Task: estimate the r2SCAN result for GaSb (uniaxial strain ∥ [111]: +1.5%).
Answer: mean atomic volume 29.1 Å³ per atom

Task: estimate the r2SCAN+rVV10 result for antifluorite Rb$_{2}$S (at 2 gigapascals).
Answer: mean atomic volume 35.1 Å³ per atom
Experiment gives Rb2S (Fm-3m) at ambient pressure a volume of 37.31 Å³/atom (diffraction).

Task: estimate the PBE result for CaB$_{6}$ in Pm$\bar{3}$m.
Answer: mean atomic volume 10.2 Å³ per atom
When it is measured, the volume is 10.17 Å³/atom (diffraction).

Q: What does PET-MAD-S 1.6 (machine-learned potential) give for rhombohedral CuScO$_{2}$ (biaxial ε$_{∥}$ = +3%, (10$\bar{1}$0) plane)?
A: The mean atomic volume is 13.2 Å³ per atom.
When unstrained CuScO2 (R-3m) is measured, the volume is 12.75 Å³/atom (diffraction).

Q: What does PBEsol give for Os$_{3}$RuSi$_{4}$ in Im$\bar{3}$m?
A: The mean atomic volume is 12.6 Å³ per atom.

Q: What does WC give for MgO (biaxial ε$_{∥}$ = -2.4%, (111) plane)?
A: The mean atomic volume is 9.0 Å³ per atom.
Measurements on unstrained MgO (Fm-3m) find a volume of 9.34 Å³/atom (296 K, diffraction).

Task: estimate the PET-MAD-S 1.6 (machine-learned potential) result for RbCaAs in P4/nmm.
Answer: mean atomic volume 35.0 Å³ per atom

Task: estimate the PET-MAD-S 1.6 (machine-learned potential) result for cubic LuH$_{2}$ (biaxial ε$_{∥}$ = +1.5%, (001) plane).
Answer: mean atomic volume 10.5 Å³ per atom
As measured, unstrained LuH2 (Fm-3m) has a volume of 10.62 Å³/atom (diffraction).

Task: estimate the r2SCAN result for ε-Ti$_{2}$N (biaxial ε$_{∥}$ = +3.6%, (001) plane).
Answer: mean atomic volume 13.0 Å³ per atom
As measured, unstrained Ti2N (P42/mnm) has a volume of 12.37 Å³/atom (diffraction).

Q: What does EAM (force field) give for L12 Cu$_{3}$Au in Pm$\bar{3}$m?
A: The mean atomic volume is 13.0 Å³ per atom.
When it is measured, the volume is 13.08 Å³/atom (diffraction).

Task: estimate the rigid-ion Morse (force field) result for reidite (ZrSiO$_{4}$).
Answer: mean atomic volume 9.9 Å³ per atom
Experimentally, ZrSiO4 (I41/a) has a volume of 10.09 Å³/atom (diffraction).

Q: What does LDA give for NaNO$_{2}$ in Imm2 (biaxial ε$_{∥}$ = +1%, (010) plane)?
A: The mean atomic volume is 12.2 Å³ per atom.
Measurements on unstrained NaNO2 (Imm2) find a volume of 13.83 Å³/atom (diffraction).